W (space group Im-3m) | BEEF-vdW | lattice constant a: 3.185 Å; vs observed: a = 3.15 Å (bcc, 298 K)
orthorhombic germanium monosulfide | r2SCANh | calculated least direct gap: 1.79 eV; vs observed: smallest direct gap 1.7 eV (single crystal, 20 K, photoreflectance)
γ-silicon nitride | AM05 | volume: 8.3 Å³/atom; vs observed: Si3N4 (P63/m): volume 10.39 Å³/atom (200 K, diffraction)
C15 ZrMo2 (space group Fd-3m) | SCAN | formation energy: -0.14 eV/atom; vs observed: formation enthalpy -17.4 kJ/mol (powder, high-temperature direct synthesis calorimetry)
zirconium orthosilicate (space group I4_1/amd) | SCAN | calculated least direct gap: 5.45 eV
Ni3TeO6 (space group R3) | r2SCANh | formation energy: -1.36 eV/atom; vs observed: formation enthalpy -1265 kJ/mol (powder, 298 K, transpiration vapour pressure)
MnCuO2 (space group C2/m) | rVV10 | calculated band gap: 0.59 eV
wurtzite copper(I) hydride | RPBE | elastic constant C33: 140 GPa | elastic constant C44: 32.6 GPa | elastic constant C66: 31.3 GPa
orthorhombic iridium monosilicide | HSE06 | net magnetic moment: 0.12 μB/atom
Pb2VO8Se2Cl (space group P2_1) | revTPSS | lattice constant a: 8.418 Å | lattice constant b: 5.313 Å | lattice constant c: 10.785 Å | cell angle β: 111.98 degrees; vs observed: a = 8.333, b = 5.317, c = 10.71 Å (single crystal, 293 K, single-crystal X-ray diffraction, on the paper's own axes)
Ce3Pd3Bi4 (space group I-43d) | optB86b-vdW | volume: 24.8 Å³/atom
CaTa4O11 (space group P6322) | HSE06 | calculated least direct gap: 5.23 eV; vs observed: band gap 4.5 eV (optical transmission)